{"formula": "intermetallic ScRhZnAu", "sg": "Pmmm", "xc": "PET-MAD-S 1.6 (machine-learned potential)", "isotropic shear modulus μ (Hill approximation) [GPa]": 47.88, "E_Hill [GPa]": 128.7, "Poisson's ratio from the Hill-averaged bulk and shear moduli": 0.344, "polycrystalline P-wave velocity [km s⁻¹]": 4.331, "transverse wave speed cT in a polycrystalline solid [km s⁻¹]": 2.113, "ΘD (elastic) [K]": 281.2}
{"formula": "ordered GaP0.75Sb0.25", "sg": "Amm2", "xc": "r²SCAN", "remark": "without LO-TO splitting", "highest optical phonon frequency at Γ [cm⁻¹]": 360}
{"formula": "intermetallic Ta5Cr", "sg": "C2/m", "xc": "HSEsol", "DOS near EF (about ±0.2 eV) [states/eV per atom]": 0.848}
{"formula": "Mg2Sn2Se3Te", "sg": "Cm", "case": "-3% biaxial strain in the (100) plane, other dimensions held", "xc": "GGA-PBEsol", "strain energy [meV per atom]": 17.49, "average in-plane stress (σxx + σyy)/2 (tensile > 0) [GPa]": -4.047}
{"formula": "intermetallic Ti2ZrNi", "sg": "P4/mmm", "xc": "HSE", "minimum optical phonon frequency ω_min at the Γ point (imaginary modes negative) [cm⁻¹]": 117.8}
{"formula": "CaNi2As2 (calcium nickel arsenide)", "sg": "I4/mmm", "xc": "PET-OMat-S (machine-learned potential)", "cell volume per atom [A^3/atom]": 16.7}
{"formula": "K3ScNb2O8 (potassium scandium niobium oxide)", "sg": "P-3m1", "xc": "r²SCAN+D3(BJ)-ATM", "heat of formation [eV/atom]": -2.84}
{"formula": "B20 CoSi", "case": "+1.5% uniaxial strain along [111]", "xc": "GFN1-xTB (tight binding)", "minimum optical phonon frequency ω_min at the Γ point (imaginary modes negative) [cm⁻¹]": 162.8}
{"formula": "HfZrPtN (hafnium zirconium platinum nitride)", "sg": "P-6m2", "xc": "GGA-PBEsol", "elastic stiffness constant C33 [GPa]": 343.8, "elastic stiffness constant C44 [GPa]": 84.53, "Poisson's ratio from the Hill-averaged bulk and shear moduli": 0.366, "polycrystalline P-wave velocity [km s⁻¹]": 4.654, "transverse wave speed cT in a polycrystalline solid [km s⁻¹]": 2.139, "ΘD (elastic) [K]": 289.9}
{"formula": "cubic Laves phase SrPt2", "xc": "r²SCAN", "heat of formation [eV/atom]": -0.95}
{"formula": "AlB2", "sg": "P6/mmm", "case": "+0.5% uniaxial strain along [0001]", "xc": "MACE-MPA-0 (machine-learned potential)", "cell volume per atom [A^3/atom]": 8.4}
{"formula": "Mg2HgO3 (magnesium mercury oxide)", "sg": "P4/nmm", "xc": "HSE", "remark": "doubtful: it includes the strain energy of another functional's geometry", "heat of formation [eV/atom]": -1.81}
{"formula": "intermetallic Ta2CrCo", "sg": "Fm-3m", "case": "on the lattice of Ta2CrRu", "xc": "MACE-MPA-0 (machine-learned potential)", "remark": "without LO-TO splitting", "highest optical phonon frequency at Γ [cm⁻¹]": 208}
{"formula": "intermetallic TiAu4Ag", "sg": "C2/m", "case": "on the lattice of HfAu4Ag", "xc": "GGA-PBEsol", "avg. NN distance rNN [angstrom]": 2.829, "average distance from the Ti site to its 10 nearest neighbors [angstrom]": 2.855}
{"formula": "NbVN2", "sg": "Pmm2", "case": "2 + 2 superlattice", "xc": "r²SCAN", "remark": "doubtful", "room-temperature resistivity [uOhm cm]": 50.7}
{"formula": "Cs2ZnF4 (cesium zinc fluoride)", "sg": "I4/mmm", "xc": "SCAN+rVV10", "cell volume per atom [A^3/atom]": 18.3}
{"formula": "Mg2VO4 (magnesium vanadium oxide)", "sg": "C2/m", "xc": "HSE", "magnetic moment per atom [μB/atom]": 0.14}
{"formula": "PbSiO3", "sg": "Pm-3m", "case": "-4.5% biaxial strain in the (001) plane", "xc": "LDA", "minimum optical phonon frequency ω_min at the Γ point (imaginary modes negative) [cm⁻¹]": -246.9, "average electronic part of the relative permittivity": 6.000, "orientationally averaged refractive index in the long-wavelength limit": 2.450, "birefringence Δn (ne − no)": -0.068, "expt.": "unstrained PbSiO3 (alamosite, P2/c): size of the birefringence = 0.021 (single crystal, at 589 nm); unstrained PbSiO3 (monoclinic): refractive index = 1.961 (at 589 nm, single value)"}
{"formula": "ZnAlBO4", "sg": "I-4", "case": "-1.6% biaxial strain in the (001) plane", "xc": "HSE", "theoretical E_gap [eV]": 6.14}
{"formula": "intermetallic HfTiMoPd", "sg": "F-43m", "xc": "r²SCAN", "room-temperature resistivity [uOhm cm]": 12.0}
{"formula": "intermetallic Ta2NbRu", "sg": "Fm-3m", "xc": "GGA-PBEsol", "cell volume per atom [A^3/atom]": 16.3}
{"formula": "Cd2MgBeS2Se2", "sg": "Pm", "xc": "r²SCAN", "hole effective mass (harmonic mean over directions) [m0]": 0.512, "highest Γ-point phonon frequency of the simulation cell [cm⁻¹]": 525.1, "enthalpy of mixing ΔH_mix from the Pmn21 end members CdBeSSe and CdMgSSe [meV per atom]": 18.25}
{"formula": "ferroelectric LiNbO3", "sg": "R3c", "case": "+0.5% biaxial strain in the (0001) plane", "xc": "r²SCAN", "remark": "without LO-TO splitting", "highest optical phonon frequency at Γ [cm⁻¹]": 887, "expt.": "unstrained LiNbO3 (R-3): highest zone-centre phonon = 738 cm⁻¹ (powder, Raman scattering)"}
{"formula": "AlB2PAs2", "sg": "Imm2", "xc": "AK13", "average electronic part of the relative permittivity": 9.005, "orientationally averaged refractive index in the long-wavelength limit": 3.001}